DFT results

crystal; space group; system; theory; remark; result; measured
Ir2Zr2La; I4/mmm; -; BEEF-vdW; -; density of states within about 0.2 eV of the Fermi level 0.804 states/eV per atom; -
PdCs2F6; Fm-3m; -; DFT (PBEsol); -; calculated smallest direct gap 2.332 eV; -
Al7PAs4Sb2; R3m; -; PET-MAD-S 1.6 (machine-learned potential); -; "elastic constant C44 33.21 GPa; Poisson's ratio (Hill average) 0.259; Vickers hardness (empirical estimate) 5.513 GPa; longitudinal speed of sound in a polycrystal 5.492 km/s; transverse speed of sound in a polycrystal 3.133 km/s; elastic Debye temperature 357.8 K"; -
Ni5Mn2Sb; I4/mmm; -; PBEsol+DMFT; -; "largest lasting moment of a d shell in the paramagnet 3.426 μB; largest instantaneous moment of a d shell 3.610 μB"; -
ZnMgO2; P3m1; +1.5% uniaxial strain along [11-20]; HSE06 hybrid DFT; -; calculated band gap 3.48 eV; Mg0.5Zn0.5O (alloy): band gap = 4.5 eV (film, metastable solid solution)
Al3Ga3P4N2; P3m1; -1.2% biaxial strain in the (11-20) plane; PBE0; -; calculated band gap 1.38 eV; -
In3ScS6; R32; R32 order with 38% unlike pairs; HSE06 hybrid DFT; -; energy relative to the R3 order -0.043 meV/atom; -
Mg2NF; Fd-3m; -; PET-MAD-S 1.6 (machine-learned potential); -; volume 10.9 Å³/atom; Mg2NF (I41/amd): volume = 11.00 Å³/atom (diffraction)
CuNaRbP; P21/m; -; DFT (PBEsol); doubtful; hole mass (harmonic mean over directions) 1.531 m_e; -
manganese ditelluride (MnTe2); P-3m1; -; r2SCAN meta-GGA; doubtful: it includes the strain energy of another functional's geometry; energy of formation -0.41 eV/atom; MnTe2 (cubic, Pa-3): formation enthalpy = -123.4 kJ/mol (298 K)
Ni3S; C2/m; -; r2SCAN meta-GGA; -; "shortest distance from S to its first shell of neighbours 2.167 Å; longest distance from S to its first shell of neighbours 2.457 Å"; -
AuPtRh2Mg4; R-3m; -; mBEEF; -; density of states within about 0.2 eV of the Fermi level 0.148 states/eV per atom; -
Sn4H8N2S2; C2/c; -; rVV10; -; lowest optical phonon at the zone centre (negative if imaginary) 23.78 cm⁻¹; -
V2MgS4; Pnnm; on the lattice of MgNb2S4; DFT (PBEsol); doubtful: the gap is so narrow that the bands may be inverted; mean electron mass 0.85 m_e; -
TiSiGe; Amm2; -0.75% biaxial strain in the (010) plane; HISS; -; "density of states within about 0.2 eV of the Fermi level 0.159 states/eV per atom; energy relative to the unstrained cell 1.544 meV/atom; mean in-plane stress, positive in tension -2.284 GPa"; -
LiSrSeF; P4/nmm; -; r2SCAN meta-GGA; -; volume 19.1 Å³/atom; -
GaInHf6N; P3m1; -; PET-OMat-S (machine-learned potential); -; "shear modulus (Hill average) 55.77 GPa; Young's modulus (Hill average) 145.2 GPa; elastic constant C11 201.6 GPa; elastic constant C12 90.28 GPa; elastic constant C13 77.94 GPa; elastic constant C33 202.2 GPa"; -
LaMg2SbO6; R3; -; DFT (PBEsol); -; energy of formation -2.57 eV/atom; -
C14H10N4O4; P-1; -1.6% uniaxial strain along [100]; rVV10; -; mean electron mass 3.49 m_e; -
SnPS3; R-3; -; r2SCAN+rVV10; -; mean electron mass 0.94 m_e; -
C6H10BrNPbS2; P-1; -; rVV10; without LO-TO splitting; top optical phonon 3062 cm-1; -
Fe2CaSi2; I4/mmm; at 2 GPa; DFT-LDA; -; net moment 0.48 μB/atom; -
Ni5Ti3; Cmmm; -; r2SCAN meta-GGA; doubtful: it includes the strain energy of another functional's geometry; energy of formation -0.35 eV/atom; -
Al2PSb; P1; -; r2SCAN meta-GGA; -; energy relative to the I-42d order 27.45 meV/atom; -